First-principles data

PBE run on SnTiSi2O8 (I-4m2, tetragonal) finished: volume per atom = 10.6 Å³/atom
PBE run on Na2WO4 (Cmcm, orthorhombic) finished: electron effective mass m* = 0.65 m₀
PBEsol run on LaAg2Al3 (P6/mmm, hexagonal) finished: lowest ω_opt(Γ) (< 0 if imaginary) = 94.83 1/cm
TPSS run on Mo2GeSi3 (Amm2, orthorhombic), uniaxial [100] strain of +1.6% finished: DOS near EF (about ±0.2 eV) = 0.085 states/eV per atom
EAM (force field) run on Fe2Co3Ag3 (P4mm, tetragonal) finished: GH = 49.08 GPa, VRH-averaged elastic modulus E = 131.7 GPa, elastic stiffness c11 = 195.5 GPa, elastic stiffness c12 = 93.50 GPa, elastic stiffness c13 = 126.9 GPa, elastic stiffness c33 = 159.8 GPa
PBEsol run on InN (P-6m2), started as WC type (remark: doubtful: it includes the strain energy of another functional's geometry) finished: ΔE relative to the WZ phase = 537.0 meV per atom
LDA run on cubic ZrO2 (Fm-3m), at 12 GPa finished: volume per atom = 10.2 Å³/atom; vs measured: ZrO2 (Fm-3m) at ambient pressure: volume = 10.99 Å³/atom (diffraction)
PBEsol run on Mn2IrPd (C2/m, monoclinic), (001) biaxial strain, ε = +1% finished: DOS near EF (about ±0.4 eV) = 0.973 states/eV per atom, largest single-site spin moment (m_max) = 3.089 Bohr magnetons, energy difference ΔE with respect to the unstrained lattice = 2.348 meV per atom, mean biaxial stress (tension positive) = 2.811 GPa
PBE run on NaLiC2 (C2/c) finished: length of lattice vector a = 6.440 Å, length of lattice vector b = 6.197 Å, c lattice constant = 6.121 Å, volumetric mass density = 1.487 g/cm^3, mean NN distance = 1.820 Å, conventional-cell β = 99.34 °
B3LYP run on Ge4SSe3 (Pm, monoclinic), lattice fixed to that of Sn4SSe3 finished: calculated band gap = 2.04 eV; vs measured: GeS0.25Se0.75 (alloy, Pnma): band gap = 1.27 eV (nanostructure, diffuse reflectance)
PBE run on 2H-SiGe finished: volume per atom = 22.1 Å³/atom
PBEsol run on NbAs (I41md), -1.5% biaxial strain in the (100) plane finished: volume per atom = 16.9 Å³/atom; vs measured: unstrained NbAs (I41md): volume = 17.39 Å³/atom (diffraction)